With r2SCAN+rVV10, we obtain for GaSnI3 [R-3] a modulus of rigidity of 4 GPa and a Young's modulus E of 12 GPa.

With r2SCAN+rVV10, we obtain for Al2VTe4 [P-3m1] a modulus of rigidity of 17 GPa and a Young's modulus E of 44 GPa.

With r2SCAN, we obtain for LaO(NO3) (lanthanum oxide nitrate) [P-62c] a modulus of rigidity of 36 GPa and a Young's modulus E of 94 GPa.

Calculations on CdSnSe2 [R-3m] with r2SCAN yield a modulus of rigidity of 25 GPa and a Young's modulus E of 66 GPa.

With LDA, we obtain for Sc6WN8 [Fm-3m] a modulus of rigidity of 156 GPa and a Young's modulus E of 376 GPa.

With r2SCAN+U+rVV10, we obtain for CrOCl (chromium(III) oxide chloride) [Pmmn] a modulus of rigidity of 36 GPa and a Young's modulus E of 87 GPa.

With r2SCAN+U+rVV10, we obtain for LiCrF6 [P-1] a modulus of rigidity of 14 GPa and a Young's modulus E of 34 GPa.

Calculations on Sc3Mo8N16 [P2/m] with r2SCAN yield a modulus of rigidity of 164 GPa and a Young's modulus E of 407 GPa.

With r2SCAN, we obtain for CsMg2RhSb3O11(OH) [P-1] a modulus of rigidity of 39 GPa and a Young's modulus E of 105 GPa.

Calculations on Ti2CO [Fd-3m] with r2SCAN yield a modulus of rigidity of 153 GPa and a Young's modulus E of 379 GPa.

Calculations on ScTa12As8S8 [R3m] with r2SCAN yield a modulus of rigidity of 70 GPa and a Young's modulus E of 173 GPa.

With r2SCAN, we obtain for Co2Pt2N [I4/mmm] a modulus of rigidity of 85 GPa and a Young's modulus E of 228 GPa.

With r2SCAN, we obtain for Zn4WN4Te [I-4] a modulus of rigidity of 53 GPa and a Young's modulus E of 139 GPa.

Calculations on Nb2MoCN2 [Amm2] with r2SCAN yield a modulus of rigidity of 173 GPa and a Young's modulus E of 436 GPa.

With r2SCAN+rVV10, we obtain for Zn2Al3Sb3Te2 [C2] a modulus of rigidity of 28 GPa and a Young's modulus E of 72 GPa.

Calculations on AsSeCl [P21/c] with r2SCAN+rVV10 yield a modulus of rigidity of 5 GPa and a Young's modulus E of 14 GPa.

With r2SCAN, we obtain for Rb2Ba3Mo3Re2O20 [I41/a] a modulus of rigidity of 19 GPa and a Young's modulus E of 49 GPa.

With r2SCAN+rVV10, we obtain for CsScSeS [R3m] a modulus of rigidity of 30 GPa and a Young's modulus E of 75 GPa.

Calculations on Ta4CN3 [P63/mmc] with PBEsol yield a modulus of rigidity of 230 GPa and a Young's modulus E of 567 GPa.

With PBEsol, we obtain for Sc17Zr18Re [P312] a modulus of rigidity of 24 GPa and a Young's modulus E of 65 GPa.

Calculations on C11b NbSi2 [I4/mmm] with r2SCAN yield a modulus of rigidity of 140 GPa and a Young's modulus E of 334 GPa. When NbSi2 (P6222) is measured, the shear modulus is 153.2 GPa (single crystal, resonant ultrasound spectroscopy) and the Young's modulus is 362.8 GPa.

With r2SCAN, we obtain for Li2GeOSe2 [Cmc21] a modulus of rigidity of 13 GPa and a Young's modulus E of 34 GPa.

With r2SCAN, we obtain for ZrNiB2 [Cmcm] a modulus of rigidity of 182 GPa and a Young's modulus E of 437 GPa.

Calculations on HfZr2O6 [Pca21] with r2SCAN yield a modulus of rigidity of 111 GPa and a Young's modulus E of 282 GPa.

With r2SCAN, we obtain for Zn16In2O19 [Immm] a modulus of rigidity of 45 GPa and a Young's modulus E of 122 GPa.

With r2SCAN, we obtain for La2Sn2O7 [Fd-3m] a modulus of rigidity of 86 GPa and a Young's modulus E of 220 GPa.

Calculations on Y12Hf15N28 [R3m] with r2SCAN yield a modulus of rigidity of 159 GPa and a Young's modulus E of 385 GPa.

Calculations on Sc9W4O26 [C2/m] with r2SCAN+U yield a modulus of rigidity of 75 GPa and a Young's modulus E of 197 GPa.

Calculations on AgS2 [Pa-3] with r2SCAN+rVV10 yield a modulus of rigidity of 23 GPa and a Young's modulus E of 62 GPa.

With PBEsol, we obtain for CsSc2ZrTe2 [P4/mmm] a modulus of rigidity of 29 GPa and a Young's modulus E of 73 GPa.

With r2SCAN, we obtain for CsLiMg3(BF4)8 [P-3] a modulus of rigidity of 7 GPa and a Young's modulus E of 14 GPa.

With r2SCAN+rVV10, we obtain for In8CAs7S31F [P1] a modulus of rigidity of 11 GPa and a Young's modulus E of 28 GPa.